Simulation summary

[r²SCAN] orthorhombic SrPd5P3 (Cmcm): cell volume per atom = 17.0 A^3/atom
[r²SCAN] triclinic Ca3Sc2Ti3O12 (P1): cell volume per atom = 11.2 A^3/atom
[r²SCAN] SrTl3 (I4/mmm): cell volume per atom = 30.6 A^3/atom
[r²SCAN] hexagonal YPd2In (P63/mmc): cell volume per atom = 20.2 A^3/atom
[r²SCAN] orthorhombic lead(II) oxide (PbO) (Ibam): cell volume per atom = 20.7 A^3/atom [lab value: PbO (P4/nmm): volume = 19.64 Å³/atom (2 K, diffraction)]
[r2SCAN+rVV10] rhombohedral Bi2SeCl (R-3m): cell volume per atom = 31.7 A^3/atom
[r²SCAN] Co2FeO6 (C2/m): cell volume per atom = 9.0 A^3/atom
[r²SCAN] tetragonal TlGe2I5 (I4/mcm): cell volume per atom = 37.8 A^3/atom
[r²SCAN] cubic gallium fluoride (GaF3) (Pm-3m): cell volume per atom = 13.3 A^3/atom [lab value: GaF3 (R-3c): volume = 11.77 Å³/atom (293 K, diffraction)]
[r2SCAN+rVV10] rhombohedral CdGaI3 (R-3): cell volume per atom = 36.5 A^3/atom
[r²SCAN] cubic Pb2ZnTeO6 (Fm-3m): cell volume per atom = 12.8 A^3/atom
[r2SCAN+rVV10] rhombohedral InAlTe3 (R3m): cell volume per atom = 32.4 A^3/atom